DFT results

ZrCo2SiGe (space group I4mm)
functional: LDA
N(E) within ~0.4 eV of E_F: 0.670 states/eV per atom

Li2Al (space group Immm)
functional: OFR2
N(E) within ~0.4 eV of E_F: 0.275 states/eV per atom

RuCoSi4 (space group R-3m), under an applied pressure of 15 GPa
functional: AM05
N(E) within ~0.4 eV of E_F: 0.362 states/eV per atom

FeCoMn (space group Pnma), +1% [010] uniaxial strain
functional: HSE06
N(E) within ~0.4 eV of E_F: 0.631 states/eV per atom
energy difference ΔE with respect to the unstrained lattice: 1.527 meV/atom
uniaxial tensile stress (negative in compression): 5.111 GPa

NbCu2CoAl2 (space group Pmma)
functional: TM
N(E) within ~0.4 eV of E_F: 0.572 states/eV per atom

Mn2Ge (space group P63/mmc), moments aligned ferromagnetically
functional: optB88-vdW
N(E) within ~0.4 eV of E_F: 0.982 states/eV per atom
spin polarization around the Fermi energy: -12.93 %
largest on-site spin moment: 2.340 Bohr magnetons

InNbBr5 (space group Imma)
functional: PBEsol
N(E) within ~0.4 eV of E_F: 0.825 states/eV per atom

Cr6Al2GaB6 (space group C2/m), biaxially strained by +1% in the (100) plane
functional: r2SCAN
N(E) within ~0.4 eV of E_F: 0.612 states/eV per atom
energy difference ΔE with respect to the unstrained lattice: 3.083 meV/atom
half-trace of the in-plane stress tensor (compression negative): 5.303 GPa

HfNb3O8 (space group R-3m)
functional: LDA
N(E) within ~0.4 eV of E_F: 0.800 states/eV per atom

HfTi2VO8 (space group C222), biaxially strained by +0.8% in the (100) plane
functional: LDA
N(E) within ~0.4 eV of E_F: 0.332 states/eV per atom
spin polarization around the Fermi energy: 85.19 %
largest on-site spin moment: 0.863 Bohr magnetons

L12 FePd3 (space group Pm-3m), (001)-layered antiferromagnetic order
functional: LDA
N(E) within ~0.4 eV of E_F: 1.130 states/eV per atom
largest on-site spin moment: 3.247 Bohr magnetons
experimental value: FePd3 (Pm-3m): ordered moment 3 μB (for Fe, neutron diffraction)

Ti3V3MoCo (space group R3)
functional: SG4
N(E) within ~0.4 eV of E_F: 1.216 states/eV per atom